Calculated properties

DFT-PBE predicts that L10 PdFe (P4/mmm) has a cell volume per atom of 14 Å3/atom.

Stillinger-Weber (force field) gives CdHgSeTe (R3m) a cell volume per atom of 31 Å3/atom.

PBE+U gives K5MnO4 (Pmn21) a ΔEf of -1.6 eV per atom.

DFT-PBEsol gives ordered AlSb0.25As0.75 (P-43m) a lowest optical-branch frequency at the BZ center (negative for an imaginary mode) of 77.95 1/cm.

MACE-MPA-0 (machine-learned potential) gives PtAuSn6Bi2 (C2) a ΔEf of -0.2 eV per atom.

DFT-PBEsol predicts that FeCoB2 (P21/m) (+1.2% shear strain between [100] and [010]) has a mean nearest-neighbor separation of 1.946 Å, a minimum first-shell distance around Co of 2.087 Å and a longest center-to-vertex distance in the Co coordination polyhedron of 2.109 Å.

DFT-PBEsol predicts that TiZr2Pb3O9 (Pm) (+1% biaxial strain in the (001) plane) has a longest center-to-vertex distance in the O coordination polyhedron of 2.288 Å and an ε⊥ (normal to the (001) plane) of -0.997 %.

DFT (LDA) gives CrBr2 (P-1) a total magnetic moment per atom of 0.0 μB per atom.

DFT-PBEsol gives PbSnGe2 (P-4m2) a ΔEf of 0.2 eV per atom.

DFT-PBEsol predicts that SiCO4 (C2221) has a longest center-to-vertex distance in the Si coordination polyhedron of 1.638 Å.

HSE06@PBE gives GaAlN2 (R3m) a theoretical VBM–CBM gap of 3.8 eV.

DFT-PBEsol predicts that elemental tantalum (Fm-3m) has a cell volume per atom of 18 Å3/atom. Experimentally, Ta (P-421m) has a volume of 18.44 Å³/atom (295 K, diffraction).

GFN1-xTB (tight binding) predicts that Nb3WS7Se (P3m1) (-0.5% biaxial strain in the (0001) plane) has a mean density of states in a window of roughly ±0.4 eV centred on EF of 0.764 states/eV per atom, an E(ε) − E(0) of 0.293 meV atom⁻¹ and an average of the two in-plane principal stresses (tension taken as positive) of -0.756 GPa.

WC predicts that RuVO3 (R3c) (remark: doubtful: it includes the strain energy of another functional's geometry) has a ΔEf of -1.8 eV per atom.

DFT (LDA) gives ordered Hf0.25Ti0.75Si (Pm) a mean density of states in a window of roughly ±0.2 eV centred on EF of 0.309 states/eV per atom.

PBE+D3(BJ) predicts that MoReS3Se (P3m1) (+0.5% biaxial strain in the (0001) plane) has a mean density of states in a window of roughly ±0.2 eV centred on EF of 0.427 states/eV per atom, an E(ε) − E(0) of 0.546 meV atom⁻¹ and an average of the two in-plane principal stresses (tension taken as positive) of 0.867 GPa.